Calculated properties

C7Nb3Ta2V2 (space group R3m) by r2SCAN meta-GGA => volume 10.6 A^3/atom
anatase-type O2Zr (space group I41/amd) by DFT (PBEsol) => volume 14.2 A^3/atom [measured: O2Zr (P21/c): volume 11.88 Å³/atom (diffraction)]
HfNi2Si4Ti (space group Pm), +2% strain along the [100] axis, no transverse cell relaxation by MACE-MPA-0 (machine-learned potential) => total energy per atom referenced to zero strain 4.084 meV per atom, uniaxial stress σ (positive in tension) 4.511 GPa
F3NiRb (space group Pm-3m) by PET-OMat-S (machine-learned potential) => volume 14.1 A^3/atom [measured: F3NiRb (P63/mmc): volume 14.10 Å³/atom (diffraction)]
HfO6Pb2Sn (space group Pmm2) by r2SCAN meta-GGA => cell length a 4.116 Å, b lattice parameter 5.791 Å, lattice parameter c 5.869 Å, volumetric mass density 9.587 g cm⁻³, mean nearest-neighbor separation 2.108 Å, shortest Hf nearest-neighbour distance 2.017 Å
BaCdOSe (space group Cmcm) by DFT-LDA => calculated direct band gap 0.858 eV
ThNi5 (space group P6/mmm) by DFT-LDA => calculated VBM–CBM gap 0.00 eV [measured: band gap 0 eV (Haucke compound, a metal, no gap)]
betaII-Li3O4V by DFT (PBE) => volume 10.9 A^3/atom [measured: volume 10.65 Å³/atom (diffraction)]
Mo3Se2Te6W (space group Pm) by rev-vdW-DF2 (remark: doubtful) => average electron effective mass 0.51 m_e
O6SiTi2 (space group C2), uniaxial [001] strain of -2% by DFT (PBE) (remark: doubtful) => average electron effective mass 1.80 m_e
AgAs2CuS2 (space group Pmc21), uniaxial [100] strain of +0.8% by DFT (PBEsol) => cell length a 3.857 Å, b lattice parameter 5.630 Å, lattice parameter c 11.48 Å, volumetric mass density 5.134 g cm⁻³, mean nearest-neighbor separation 2.301 Å, shortest Cu nearest-neighbour distance 2.266 Å
CGeSn2 (space group Pmn21) by DFT (PBE) => electronic density of states near the Fermi level (within about 0.2 eV) 0.089 states/eV per atom
Hf2Ti7 (space group Amm2), uniaxial [100] strain of +1% by DFT-LDA => calculated VBM–CBM gap 0.00 eV
HfZrSe4 (space group P-3m1), +3.6% shear strain between [1-100] and [11-20] by PBE+D3(BJ) => lowest zone-center optical phonon frequency (negative if imaginary) 26.17 cm-1
CaMnF4 (space group I4/mcm) by DFT (PBE) => maximum local spin moment 4.151 μ_B
GaAl3As3Bi (space group R3m) by HSE06 hybrid DFT => calculated direct band gap 0.163 eV